Calculated properties

We ran DFT-PBEsol on BaAl2Ga2O7 in P63/m, No. 176 (pressure: 6 GPa) and found that its harmonic mean of the directional hole effective masses is 2.136 m₀. When rhombohedral perovskite lanthanum chromite (biaxially strained by +3% in the (10-10) plane) is calculated with DFT-PBEsol (remark: doubtful), the electron effective mass m* is 0.87 m₀. We ran DFT-PBEsol on KLaTi2O6 in Amm2, No. 38 (in the unit cell of KLaZr2O6) and found that its harmonic mean of the directional hole effective masses is 1.429 m₀. We ran DFT (r2SCAN) on silver indium selenide in P42/m, No. 84 and found that its electron effective mass m* is 0.41 m₀. We ran GLLB-SC on KMg4PAs2 in P4/mmm, No. 123 (pressure: 3 GPa) and found that its electron effective mass m* is 0.35 m₀. When YbPd2Pt in P4/mmm, No. 123 (biaxially strained by +1.6% in the (001) plane, cell otherwise fixed) is calculated with r2SCAN+D3(BJ)-ATM (remark: doubtful: the average over energy may be far from the value at the Fermi level itself, and can even change the other way), the average DOS within approximately ±0.2 eV of the Fermi level is 4.643 states/eV per atom. When MgCoSn in P4/nmm is calculated with DFT (r2SCAN) (remark: doubtful), the elastic constant C44 is 13.43 GPa and the ν_VRH is 0.320. We ran DFT-PBEsol on Al2CuAgO4 in P-6m2, No. 187 and found that its calculated direct band gap is 2.030 eV. When Y5P4Sb in R-3m, No. 166 (biaxially strained by -3% in the (10-10) plane) is calculated with DFT (r2SCAN), the unit-cell edge length a is 4.096 Å, the unit cell dimension c is 49.20 Å, the theoretical density is 4.941 g/cm³, the mean distance to the closest neighbouring atom is 2.806 Å, the shortest Y–neighbor distance in the first coordination shell is 2.769 Å and the largest Y–ligand distance in the first coordination shell is 3.036 Å. When Mn2NiMg3 in P4/mmm, No. 123 (in the unit cell of Mn2NiAl3) is calculated with LAK, the net spin moment is 1.05 μB/atom. When Y2ScInO6 in R-3, No. 148 is calculated with GW (G₀W₀@HSE06), the E_onset (α = 10 μm⁻¹) is 6.806 eV, the reflectance at 589 nm is 10.03 %, the n at 589 nm is 1.927, the extinction coefficient k at 589 nm is 0.000, the n at 193 nm is 2.527 and the extinction coefficient k at 193 nm is 0.022. We ran DFT (r2SCAN) on In3AlN3As in Pm, No. 6 and found that its formation energy is -0.34 eV/atom. When Ti7MnB8 in Cm, No. 8 is calculated with DFT-PBEsol, the atomic volume is 10.0 Å^3/atom. As measured, unstrained YVO4 (I41/amd) has an optical gap of 4.0 eV (approximate absorption edge). We ran rSCAN on scheelite-type YVO4 in I41/a (-4.5% uniaxial strain along [001]) and found that its calculated E_gap is 3.08 eV. When Sr2AgZn2Sb3 in P63/mmc, No. 194 (pressure: 0.5 GPa) is calculated with hybrid DFT (HSE06), the calculated E_gap is 0.00 eV. When Sr2ZnO3 in P-3m1, No. 164 is calculated with SevenNet-0+D3(BJ) (machine-learned potential) (remark: doubtful: the cell is unstable against strain in DFT), the elastic constant C11 is 88.18 GPa, the elastic constant C12 is 124.8 GPa, the elastic constant C13 is 65.91 GPa, the elastic constant C33 is 169.1 GPa and the elastic constant C44 is 35.95 GPa. We ran PET-MAD-S 1.6+D3(BJ) (machine-learned potential) on Li2MgCl4 in Cmmm, No. 65 and found that its min. optical phonon freq. at Γ (imag. as negative) is 116.8 cm⁻¹. We ran HISS on CoNi4Cu3 in P2/m, No. 10 (biaxially strained by +2% in the (001) plane) (remark: doubtful: the cells may be in different spin or electronic states, so their differences needn't come from the stated change) and found that its average DOS within approximately ±0.2 eV of the Fermi level is 0.224 states/eV per atom, its spin polarization near the Fermi level is -4.90 %, its maximum local spin moment is 2.177 μB, its energy difference ΔE with respect to the unstrained lattice is -1.150 meV per atom and its ⟨σ_∥⟩ (tension positive) is 2.643 GPa. When C4H4TlI3N2 in P-1, No. 2 (+0.75% axial strain in the [010] direction) is calculated with r2SCAN+D3(BJ) (remark: doubtful), the harmonic mean of the directional hole effective masses is 2.830 m₀. When Cd3GeO4 in P1 is calculated with DFT (r2SCAN), the E_onset (α = 10 μm⁻¹) is 2.694 eV, the reflectance at 589 nm is 18.72 %, the n at 589 nm is 2.500, the extinction coefficient k at 589 nm is 0.231, the n at 193 nm is 1.534 and the extinction coefficient k at 193 nm is 0.646. We ran HSE12 on Li2CdSiS2Se2 in Cc, No. 9 (biaxially strained by +1.5% in the (001) plane) and found that its calculated E_gap is 3.23 eV. In the lab, Nb3Rh (Pm-3n) shows a band gap of 0 eV (a metal, no gap). We ran hybrid DFT (HSE06) on Nb3Rh in Cmcm, No. 63 and found that its calculated E_gap is 0.00 eV. When Na2Li2CaBi2 in R-3m, No. 166 is calculated with HISS, the atomic volume is 26.6 Å^3/atom. We ran hybrid DFT (HSE06) on LaLi3Al2 in P6/mmm, No. 191 (+1% axial strain in the [11-20] direction) and found that its calculated E_gap is 0.00 eV.